Simulation summary

B3 MgSe, substitutional Fe on the Mg site (Fe_Mg), 1-in-27 replacement
functional: PBEsol
net magnetic moment of the simulation cell (spin only): 4.001 Bohr magnetons
max. atomic spin moment ms: 3.270 Bohr magnetons

wurtzite InN (10-10) surface, 6.1-Å-thick slab
functional: PBEsol
ionization potential: 5.24 eV

CdV2O6 (010) surface [C2/m], 3.6-Å-thick slab
functional: SevenNet-0 (machine-learned potential)
specific surface energy: 0.35 J m⁻²

Pt3NiSi4 [Pm]
functional: PBEsol
unit-cell parameter a: 5.425 angstrom
b-axis lattice constant: 3.559 angstrom
lattice parameter c: 5.857 angstrom

FeCoNi (100) surface [C2/m], 18.1-Å-thick slab
functional: PBEsol
magnetization M: 1.63 μ_B/atom

YSc2Sb3 [Immm]
functional: MACE-MPA-0 (machine-learned potential)
compression modulus: 63 GPa

ordered Al0.5In0.5GaS3 [R3]
functional: PBEsol
average electron effective mass: 0.11 m_0

ordered In0.5Al0.5As [Ima2], neutral Al-on-As antisite (Al_As) (next to 1 Al and 3 In), cell size N_atoms = 32
functional: PBE
average outward breathing displacement of the defect's nearest neighbours: 0.037 angstrom
largest displacement of a host atom: 0.190 angstrom

MgZn7O8 [Amm2], neutral O vacancy (site 1 of 5), 32-atom cell
functional: r²SCAN
average outward breathing displacement of the defect's nearest neighbours: -0.195 angstrom
largest displacement of a host atom: 0.213 angstrom

graphite (C) [P6_3/mmc], two-dimensional structure, 1 monolayer
functional: PBEsol
remark: doubtful
workfunction: 4.33 eV
experiment: C (graphene monolayer, P63/mmc): work function 4.41 eV (monolayer, UPS)

Si7C [P-43m], P substituting for Si (next to 1 C), 1 in 28
functional: PBEsol
unit-cell parameter a: 5.159 angstrom
average distance from the impurity site to its closest neighbour: 2.005 angstrom
volumetric strain based on volume per atom: -0.486 %

ZrNb2 [Fd-3m]
functional: PBEsol
density of states N(E) averaged over approximately EF ± 0.4 eV: 1.553 states/eV per atom

ordered Hf0.5Ti0.5O2 [P2_12_12], substitutional Zr on the Hf site (Zr_Hf), 1-in-4 replacement
functional: r²SCAN
unit-cell parameter a: 4.710 angstrom
b-axis lattice constant: 5.087 angstrom
lattice parameter c: 5.630 angstrom
mean dopant-site bond length (CN = 6): 2.097 angstrom
volumetric strain based on volume per atom: 0.469 %

CdSnSb2 [R3m], (11-20) surface, 4.6 Å film
functional: PBEsol
ionization potential: 4.94 eV

zircon-type LaVO4 (100) surface, 7.5-Å-thick slab
functional: WC
electron affinity χ: 3.81 eV

2H-PbI2
functional: LDA
calculated energy gap: 2.00 eV
experiment: band gap 2.5 eV

NaAgGeS3 [P2_1]
functional: r²SCAN
formation energy: -0.64 eV per atom

Ga3Al3NP5 [Cm]
functional: PBE
unit-cell parameter a: 14.01 angstrom
b-axis lattice constant: 3.787 angstrom
lattice parameter c: 8.995 angstrom

ordered In0.625Al0.375P0.25Sb0.75 [Pm], substitutional Si on the P site (Si_P) (next to 3 Al and 1 In), 1-in-4 replacement
functional: PBE
remark: doubtful: it includes the strain energy of another functional's geometry
substitution energy: 1.24 eV

cubic V4GaS8 (001) surface, 4.9-Å-thick slab
functional: PBEsol
remark: doubtful: it includes the strain energy of another functional's geometry
specific surface energy: 0.52 J m⁻²

NbW3S7Se [P3m1], substitutional Sb on the S site (Sb_S) (site 1 of 7), 1-in-21 replacement
functional: optB88-vdW
remark: doubtful: the average over energy may be far from the value at the Fermi level itself, and can even change the other way
density of states N(E) averaged over approximately EF ± 0.4 eV: 0.196 states/eV per atom

V5B2Si T2 phase
functional: LAK
calculated energy gap: 0.00 eV

AgCuAl [P3m1]
functional: PBEsol
elastic modulus C13: 80.84 GPa
elastic modulus C33: 218.4 GPa
elastic modulus C44: 37.36 GPa

InGa2N3 [P3m1]
functional: PBE
calculated widest gap in the density of states around EF: 0.249 eV
calculated energy gap between occupied and unoccupied states: 0.249 eV

Fe3Co2NiSn6 [Cmmm]
functional: LDA
density of states N(E) averaged over approximately EF ± 0.4 eV: 0.835 states/eV per atom
spin polarization P close to the Fermi level: -21.23 %
max. atomic spin moment ms: 1.816 Bohr magnetons

Hf2IrPtSi2 [Pmc2_1], neutral Si-site vacancy (V_Si) (site 2 of 2), cell size N_atoms = 24
functional: PBEsol
density of states N(E) averaged over approximately EF ± 0.4 eV: 0.503 states/eV per atom

fcc Cu (001) surface, 7.1-Å-thick slab
functional: PBE
workfunction: 4.52 eV
experiment: work function 4.6 eV (single crystal, (001) face)

CaSeO4 [I41/a], neutral Se vacancy, 24-atom cell
functional: HSEsol
remark: doubtful
calculated widest gap in the density of states around EF: 2.498 eV

δ-TiN, neutral O interstitial defect (O_i), 32-atom simulation cell, Ti-rich chemical potentials
functional: r²SCAN
formation enthalpy: 2.15 eV

NbTi3O8 [Pmm2]
functional: r²SCAN
density of states N(E) averaged over approximately EF ± 0.4 eV: 0.482 states/eV per atom

ordered Al0.75Ga0.25N [Pm-3m], substitutional O on the N site (O_N) (next to 6 Al), 1-in-16 replacement
functional: SevenNet-l3i5+D3(BJ) (machine-learned potential)
substitution energy: -1.19 eV

InGaP2N4O2 [P1]
functional: WC
average electron effective mass: 0.51 m_0